Within r2SCAN shifted to the HSE06 gap, Sn12CaNa10 [No. 217] is found to have a refractive index at long wavelengths of 3.82, an electronic permittivity of 14.6, a refractive index at 589 nm of 4.85, an onset of direct absorption at 1 per μm of 1.05 eV, a computed onset above band gap of 0.02 eV and an onset of direct absorption at 10 per μm of 1.34 eV.
VZnSi2O6 [No. 15] was studied in r2SCAN+U shifted to the HSE06 gap, where its refractive index at long wavelengths equals 1.74, its electronic permittivity equals 3.01, its refractive index at 589 nm equals 1.76, its birefringence at long wavelengths equals 0.055, its birefringence at 589 nm equals 0.062 and its onset of direct absorption at 1 per μm equals 4.17 eV.
Within r2SCAN+rVV10 shifted to the HSE06 gap, Tl3OAt [No. 194] is found to have a refractive index at long wavelengths of 2.92, an electronic permittivity of 8.53, a refractive index at 589 nm of 3.56, a birefringence at long wavelengths of 0.261, a birefringence at 589 nm of 0.407 and an onset of direct absorption at 1 per μm of 1.62 eV.
marcasite-type RuSb2 [No. 58] was studied in r2SCAN shifted to the HSE06 gap, where its refractive index at long wavelengths equals 4.40, its electronic permittivity equals 19.4, its refractive index at 589 nm equals 4.92, its birefringence at long wavelengths equals 0.773, its birefringence at 589 nm equals 0.731 and its onset of direct absorption at 1 per μm equals 1.07 eV.
Within r2SCAN+rVV10 shifted to the HSE06 gap, ordered W0.875Mo0.125Se2 [No. 187] is found to have a refractive index at long wavelengths of 3.45, an electronic permittivity of 11.9, a refractive index at 589 nm of 4.29, a birefringence at long wavelengths of 0.672, a birefringence at 589 nm of 1.492 and an onset of direct absorption at 1 per μm of 1.93 eV.
Li2AgHgF6 [P1] was studied in r2SCAN shifted to the HSE06 gap, where its refractive index at long wavelengths equals 1.67, its electronic permittivity equals 2.77, its refractive index at 589 nm equals 1.72, its birefringence at long wavelengths equals 0.155, its birefringence at 589 nm equals 0.203 and its Abbe number equals 12.
Cu2KRb3Sb2 [No. 6] was studied in r2SCAN+rVV10 shifted to the HSE06 gap, where its refractive index at long wavelengths equals 2.50, its electronic permittivity equals 6.25, its refractive index at 589 nm equals 3.00, its birefringence at long wavelengths equals 0.314, its birefringence at 589 nm equals 0.535 and its onset of direct absorption at 1 per μm equals 2.26 eV.
Within r2SCAN+rVV10 shifted to the HSE06 gap, InCa11Sb9 [No. 45] is found to have a refractive index at long wavelengths of 3.48, an electronic permittivity of 12.1, a refractive index at 589 nm of 4.72, a birefringence at long wavelengths of 0.232, a birefringence at 589 nm of 0.911 and an onset of direct absorption at 1 per μm of 1.55 eV.
Within r2SCAN shifted to the HSE06 gap, AlZnON [No. 29] is found to have a refractive index at long wavelengths of 1.96, an electronic permittivity of 3.82, a refractive index at 589 nm of 2.00, a birefringence at long wavelengths of 0.013, a birefringence at 589 nm of 0.015 and a Abbe number of 30.
Cs2CO3 [No. 62] was studied in r2SCAN shifted to the HSE06 gap, where its refractive index at long wavelengths equals 1.59, its electronic permittivity equals 2.54, its refractive index at 589 nm equals 1.61, its birefringence at long wavelengths equals 0.079, its birefringence at 589 nm equals 0.085 and its Abbe number equals 57.
Within r2SCAN shifted to the HSE06 gap, Al4GdPr3O12 [No. 155] is found to have a refractive index at long wavelengths of 1.97, an electronic permittivity of 3.89, a refractive index at 589 nm of 2.00, a birefringence at long wavelengths of 0.027, a birefringence at 589 nm of 0.028 and a Abbe number of 54.
Within r2SCAN+rVV10 shifted to the HSE06 gap, VO5I [No. 9] is found to have a refractive index at long wavelengths of 2.25, an electronic permittivity of 5.06, a refractive index at 589 nm of 2.36, a birefringence at long wavelengths of 0.317, a birefringence at 589 nm of 0.375 and a Abbe number of 15.
In experiments on In2ZnS4 (R3m), the refractive index is 2.5 (single crystal, at 480 nm, interference fringes at 10 micrometre wavelength). In experiments on In2ZnS4 (phase not stated), the electronic permittivity is 6 (in the basal plane, 300 K, uniaxial (non-spinel) modification, infrared). In2ZnS4 [No. 10] was studied in r2SCAN+rVV10 shifted to the HSE06 gap, where its refractive index at long wavelengths equals 2.42, its electronic permittivity equals 5.84, its refractive index at 589 nm equals 2.56, its birefringence at long wavelengths equals 0.032, its birefringence at 589 nm equals 0.032 and its onset of direct absorption at 1 per μm equals 2.69 eV.
CsAu [Cmcm] was studied in r2SCAN shifted to the HSE06 gap+SOC, where its refractive index at long wavelengths equals 3.00, its electronic permittivity equals 9.00, its refractive index at 589 nm equals 2.89, its birefringence at long wavelengths equals 1.066, its birefringence at 589 nm equals 1.107 and its onset of direct absorption at 1 per μm equals 0.56 eV.
ZrPbO4 [No. 88] was studied in r2SCAN shifted to the HSE06 gap, where its refractive index at long wavelengths equals 2.33, its electronic permittivity equals 5.43, its refractive index at 589 nm equals 2.45, its birefringence at long wavelengths equals 0.173, its birefringence at 589 nm equals 0.195 and its Abbe number equals 14.
C14H34CuN4O18S2 [No. 2] was studied in r2SCAN+rVV10 shifted to the HSE06 gap, where its refractive index at long wavelengths equals 1.60, its electronic permittivity equals 2.55, its refractive index at 589 nm equals 1.62, its birefringence at long wavelengths equals 0.213, its birefringence at 589 nm equals 0.230 and its Abbe number equals 48.
Within r2SCAN shifted to the HSE06 gap+SOC, Cs3Sr2PbBr9 [P-3m1] is found to have a refractive index at long wavelengths of 1.77, an electronic permittivity of 3.13, a refractive index at 589 nm of 1.82, a birefringence at long wavelengths of 0.001, a birefringence at 589 nm of 0.001 and a Abbe number of 22.
CaCl2F2 [No. 12] was studied in r2SCAN+rVV10 shifted to the HSE06 gap, where its refractive index at long wavelengths equals 1.65, its electronic permittivity equals 2.72, its refractive index at 589 nm equals 1.67, its birefringence at long wavelengths equals 0.362, its birefringence at 589 nm equals 0.392 and its Abbe number equals 43.
Sr6N3BrF2 [No. 164] was studied in r2SCAN shifted to the HSE06 gap, where its refractive index at long wavelengths equals 2.08, its electronic permittivity equals 4.34, its refractive index at 589 nm equals 2.22, its birefringence at long wavelengths equals 0.024, its birefringence at 589 nm equals 0.013 and its onset of direct absorption at 1 per μm equals 2.77 eV.
Within r2SCAN+rVV10 shifted to the HSE06 gap, In2SnSe5 [P1] is found to have a refractive index at long wavelengths of 2.60, an electronic permittivity of 6.76, a refractive index at 589 nm of 2.98, a birefringence at long wavelengths of 0.313, a birefringence at 589 nm of 0.398 and an onset of direct absorption at 1 per μm of 1.84 eV.
Within r2SCAN+rVV10 shifted to the HSE06 gap, C12H8MnN10 [No. 2] is found to have a refractive index at long wavelengths of 1.74, an electronic permittivity of 3.04, a refractive index at 589 nm of 1.78, a birefringence at long wavelengths of 0.329, a birefringence at 589 nm of 0.352 and a Abbe number of 30.
FeCuF5 [No. 2] was studied in r2SCAN+U shifted to the HSE06 gap, where its refractive index at long wavelengths equals 1.54, its electronic permittivity equals 2.38, its refractive index at 589 nm equals 1.56, its birefringence at long wavelengths equals 0.106, its birefringence at 589 nm equals 0.117 and its Abbe number equals 43.
C4H14B5NO11 [No. 2] was studied in r2SCAN+rVV10 shifted to the HSE06 gap, where its refractive index at long wavelengths equals 1.51, its electronic permittivity equals 2.30, its refractive index at 589 nm equals 1.52, its birefringence at long wavelengths equals 0.043, its birefringence at 589 nm equals 0.044 and its Abbe number equals 84.
Within r2SCAN shifted to the HSE06 gap, TiNa8P4 [No. 227] is found to have a refractive index at long wavelengths of 2.50, an electronic permittivity of 6.24, a refractive index at 589 nm of 3.19, an onset of direct absorption at 1 per μm of 2.16 eV, a computed onset above band gap of 0.09 eV and an onset of direct absorption at 10 per μm of 2.26 eV.